MgCd3Zn2Te3Se3 (Cm) by r²SCAN -> volume 29.4 A^3/atom
HfZrTiPtS8 (P2/m) by rev-vdW-DF2 -> volume 20.6 A^3/atom
orthorhombic calcium ferrate(IV) by r²SCAN -> volume 10.5 A^3/atom
cesium hexafluorobromate(V) (R-3) by GGA-PBEsol -> volume 18.4 A^3/atom [experimental value: volume = 17.48 Å³/atom (diffraction)]
rhombohedral LaCuO3 by GGA-PBEsol -> volume 11.3 A^3/atom [experimental value: volume = 11.54 Å³/atom (diffraction)]
Rb3RhCl5F (Cm) by r²SCAN -> volume 32.4 A^3/atom
TaTe2Se2 (Pma2) by GGA-PBEsol -> volume 25.4 A^3/atom
Ti-Nb compound TiNb2 (Cmcm) by r²SCAN -> volume 17.6 A^3/atom
MgBeCd4Zn2Te8 (Cm) by MACE-MPA-0 (machine-learned potential) -> volume 32.8 A^3/atom
Cs2Hg2Br2ICl3 (Pm) by GAM -> volume 44.6 A^3/atom
Mg-Sc-Pd-Sn compound MgSc2Pd4Sn (R-3m) by GGA-PBEsol -> volume 16.8 A^3/atom
ZrPd5Zn4 (P4/mmm) by SevenNet-0 (machine-learned potential) (remark: doubtful: it relaxed to a cell whose proportions differ from the given one's by over 8%) -> volume 15.4 A^3/atom
Li4UO5 (I4/m) by GGA-PBEsol -> volume 9.9 A^3/atom
Nb-V-Mn compound NbV4Mn5 (P4/mmm) by PET-OMat-S (machine-learned potential) -> volume 12.4 A^3/atom
CoPt2Rh12 (I4/m) by PET-OMat-S (machine-learned potential) -> volume 14.1 A^3/atom
Cs2NaVO4 (P21/m) by GGA-PBEsol -> volume 19.0 A^3/atom [experimental value: volume = 20.14 Å³/atom (diffraction)]